Calculated properties

PBEsol gives BaVF6 (space group R-3m) a maximum site-projected spin moment of 0.946 μB.

r2SCAN predicts that Ni2AuCuCo (space group P4mm, tetragonal) (+0.8% isotropic strain within the (001) plane) has a cell volume per atom of 12.2 Å^3/atom.

MACE-MPA-0 (machine-learned potential) predicts that Ga2Ni4La3 (space group C2/m, monoclinic) has a cell volume per atom of 19.8 Å^3/atom. Experimentally, it has a volume of 19.89 Å³/atom (diffraction).

PET-OMAD-S (machine-learned potential) gives AuCaAs (space group P-62m, hexagonal) a Voigt–Reuss–Hill shear modulus of 33.15 GPa, a Young's modulus (Voigt–Reuss–Hill average) of 87.19 GPa, a ΔE relative to P-6m2 of -10.35 meV/atom, a Poisson's ratio (Hill) of 0.315, an isotropic aggregate V_P of 3.811 km s⁻¹ and a transverse acoustic velocity v_T in polycrystalline form of 1.981 km s⁻¹.

r2SCAN+D3(BJ) gives C6H22Br4N2Sn (space group P-1, triclinic) (at 2 GPa) (remark: without LO-TO splitting) a highest-frequency Γ mode without LO–TO splitting of 3213 cm^-1.

r2SCAN predicts that TiZr3Sb2As2 (space group P3m1, trigonal) (P3m1 ordering, 20% unlike pairs) has a near-Fermi-level density of states (DOS, window half-width ≈ 0.4 eV) of 0.368 states/eV per atom.

HSE06 predicts that Ba2Sb3AsP2 (space group P1, triclinic) has a calculated VBM–CBM gap of 0.51 eV.

r2SCAN predicts that PtRhTa2 (space group Cmmm, orthorhombic) has a ΔH_f of -0.60 eV/atom.

HSE06 predicts that BiAu3 (space group Pmmn, orthorhombic) has a cell volume per atom of 20.8 Å^3/atom.

r2SCAN gives scheelite-type MoSrO4 a calculated VBM–CBM gap of 4.14 eV.

r2SCAN gives Ga7NP6 (space group I-4m2) a ΔH_f of -0.44 eV/atom.

PBEsol predicts that MgNi2Ga (space group Pm-3m) (remark: doubtful) has an energy relative to the Fm-3m ordering of 3.417 meV/atom.